{"formula": "rutile osmium dioxide", "xc": "PBEsol", "ρ(300 K) [μΩ·cm]": 29, "measured": "resistivity = 60 μΩ cm (single crystal, 300 K, approximate)"}
{"formula": "MgCdZnMoO6", "sg": "R3", "xc": "PBEsol", "cell volume per atom [Å^3/atom]": 11}
{"formula": "zinc-blende strontium oxide", "sg": "F-43m, no. 216", "xc": "r2SCAN", "mass density [g/cc]": 3.952, "mean distance to the closest neighbouring atom [Å]": 2.418, "unit cell dimension a [Å]": 5.584, "⟨dNN⟩ (Sr site, 4-fold coordination) [Å]": 2.418, "measured": "SrO (rock-salt, Fm-3m): density = 5.1 g/cm³"}
{"formula": "orthorhombic AuPdSn", "sg": "Pmn21, no. 31", "case": "constrained to the AuInSn lattice", "xc": "r²SCAN+SOC", "average DOS within approximately ±0.4 eV of the Fermi level [states/eV per atom]": 0.478}
{"formula": "cubic IrGe2", "sg": "Fm-3m, no. 225", "xc": "HSE06", "average DOS within approximately ±0.2 eV of the Fermi level [states/eV per atom]": 0.368, "average Fermi velocity [10⁵ m/s]": 8.253, "G_Hill [GPa]": 21.56, "polycrystalline Young's modulus (Hill) [GPa]": 61.92, "elastic stiffness constant C11 [GPa]": 188.0, "elastic stiffness constant C12 [GPa]": 148.3}
{"formula": "CaAu3SnGe", "sg": "P-6m2", "xc": "LDA", "average DOS within approximately ±0.2 eV of the Fermi level [states/eV per atom]": 0.458}
{"formula": "hexagonal LaCoZn", "sg": "P-6m2, no. 187", "xc": "PET-OMat-S (machine-learned potential)", "lowest optical-branch frequency at the BZ center (negative for an imaginary mode) [1/cm]": 83.29}
{"formula": "chalcopyrite silver gallium sulfide", "sg": "I-42d, no. 122", "case": "uniaxial strain ε = -0.75% along [001]", "xc": "r2SCAN", "cell volume per atom [Å^3/atom]": 21, "measured": "unstrained AgGaS2 (I-42d): volume = 21.15 Å³/atom (diffraction)"}
{"formula": "tetragonal Li2GaAlO4", "sg": "I-4, no. 82", "xc": "r2SCAN", "remark": "doubtful", "directionally averaged hole effective mass (harmonic mean) [m0]": 3.363}
{"formula": "orthorhombic tin dioxide (SnO2)", "sg": "Pnma, no. 62", "xc": "HSE06", "remark": "without LO-TO splitting", "highest phonon wavenumber at q = 0 (without LO–TO splitting) [1/cm]": 667, "measured": "SnO2 (P42/mnm): highest zone-centre phonon = 781 cm⁻¹ (Raman)"}
{"formula": "trigonal TlGa2Al3As6", "sg": "P3m1, no. 156", "xc": "PBEsol", "G_Hill [GPa]": 33.69, "polycrystalline Young's modulus (Hill) [GPa]": 86.10, "elastic stiffness constant C11 [GPa]": 113.4, "elastic stiffness constant C12 [GPa]": 45.30, "elastic stiffness constant C13 [GPa]": 32.64, "elastic stiffness constant C33 [GPa]": 133.2}
{"formula": "rhombohedral Sn2Si3Ge5", "sg": "R3m, no. 160", "xc": "SCAN+rVV10", "remark": "doubtful: it includes the strain energy of another functional's geometry", "formation energy [eV/atom]": 0.1}